PBEsol predicts that a (100)-oriented surface of matlockite (ClFPb) (film thickness 4.1 Å) has an ionization energy of 7.0 eV.

PBE0@PBE gives a (001)-oriented surface of cubic RuTe2 (film thickness 9.7 Å) an ionization energy of 5.7 eV.

In the lab, O2Si (amorphous) shows an ionisation energy of 9.4 eV. PBEsol predicts that a (001)-oriented surface of rutile-type O2Si (film thickness 9.4 Å) has an ionization energy of 6.7 eV.

HSE06+D3(BJ) gives an atomically thin sheet of ordered Sn0.5Ge0.5Sb2Te4 (Cm, #8) (1L) (remark: doubtful) an ionization energy of 5.1 eV.

HSEsol gives the (010) surface of TaVO5 (P21/m) (7.5 Å film) an ionization energy of 7.8 eV.

PBEsol predicts that a (10-10)-oriented surface of wurtzite CuH (film thickness 9.8 Å) has an ionization energy of 4.4 eV.

LAK gives the (11-20) surface of InGaSb2 (P3m1) (8.9 Å film) an ionization energy of 4.9 eV.

PBEsol gives a (11-20)-oriented surface of Hg3SSeTe (P3m1, #156) (film thickness 6.7 Å) an ionization energy of 5.2 eV.

PBE predicts that a (010)-oriented surface of ordered Sc0.75In0.25N (C2/m, #12) (film thickness 8.1 Å) has an ionization energy of 3.8 eV.

PW91 predicts that a (010)-oriented surface of ordered Mg0.5Zn0.5O (Pmc21, #26) (film thickness 17.0 Å) has an ionization energy of 6.4 eV.

PBE gives a (001)-oriented surface of F2Sn (P41212, #92) (film thickness 10.6 Å) an ionization energy of 5.6 eV.

PBE predicts that a (100)-oriented surface of AlAs2In2N (Imm2, #44) (film thickness 7.7 Å) has an ionization energy of 4.8 eV.

Experiment gives the (110) surface of InSb (F-43m) an ionisation energy of 4.84 eV (single crystal, (110) face, 1x1 surface). HSE06 predicts that a (110)-oriented surface of InSb-I (film thickness 9.1 Å) has an ionization energy of 4.9 eV.

In experiments on SnO (P4/nmm), the ionisation energy is 4.65 eV (film, p-type, measured in air, photoelectron spectroscopy in air). HSE06@PBE gives a sheet of SnO (Pmn21) (4 layers) an ionization energy of 5.5 eV.

PBE0@PBE predicts that an atomically thin sheet of r-BN (R3m, #160) (2-layer) (remark: doubtful) has an ionization energy of 6.9 eV.

r2SCAN+D3(BJ) gives an atomically thin sheet of HfSSe5Sn2 (Cm, #8) (1L) an ionization energy of 6.3 eV.

PBE+D3(BJ) gives a (010)-oriented surface of ordered Ge0.25Si0.75O2 (Immm, #71) (film thickness 9.0 Å) an ionization energy of 7.7 eV.

PBEsol predicts that a (11-20)-oriented surface of delafossite AgAlO2 (R-3m, #166) (film thickness 7.3 Å) has an ionization energy of 5.4 eV.

LDA predicts that a (0001)-oriented surface of beta-N4Si3 (P63/m, #176) (film thickness 7.3 Å) has an ionization energy of 6.0 eV.

When O2Sn (rutile, P42/mnm) is measured, the ionisation energy is 8.5 eV. r2SCAN gives a (0001)-oriented surface of O2Sn (P3221, #154) (film thickness 8.4 Å) an ionization energy of 7.7 eV.

r2SCAN gives a (001)-oriented surface of pyrite-type CdSe2 (Pa-3, #205) (film thickness 13.5 Å) an ionization energy of 5.2 eV.

HSE06 gives a (010)-oriented surface of CoF4Li (P21/c, #14) (film thickness 4.8 Å) (remark: not the ground state) an ionization energy of 10.3 eV.

HSE06@PBE gives the (100) surface of Cd3SeTe2 (Imm2) (6.8 Å film) an ionization energy of 5.8 eV.

RPBE predicts that an atomically thin sheet of α-OPb (P4/nmm, #129) (2-layer) has an ionization energy of 4.2 eV.

As measured, N4Sn3 (Fd-3m) has an ionisation energy of 5.9 eV (film). HSE06 gives a (0001)-oriented surface of β-N4Sn3 (film thickness 8.6 Å) an ionization energy of 6.4 eV.

rVV10 predicts that a (11-20)-oriented surface of GeN2Zn (R3m, #160) (film thickness 9.7 Å) has an ionization energy of 5.6 eV.

As measured, GaS (P63/mmc) has an ionisation energy of 6.5 eV. r2SCAN+D3(BJ) predicts that an atomically thin sheet of GaS (R-3m, #166) (3-layer) has an ionization energy of 6.0 eV.

PBEsol+D3 gives a (110)-oriented surface of rock-salt MgSe (Fm-3m, #225) (film thickness 5.8 Å) an ionization energy of 4.5 eV.

r2SCAN gives a (10-10)-oriented surface of alpha-Li3N (film thickness 12.5 Å) an ionization energy of 2.8 eV.

rSCAN gives a neutral Ge vacancy in a sheet of GeH (36-atom cell) an ionization energy of 5.2 eV.

r2SCAN predicts that a (001)-oriented surface of GeMgO3 (C2/m, #12) (film thickness 11.9 Å) has an ionization energy of 7.5 eV.

r2SCAN predicts that the (11-20) surface of CdZnTe2 (P3m1) (6.6 Å film) has an ionization energy of 5.7 eV.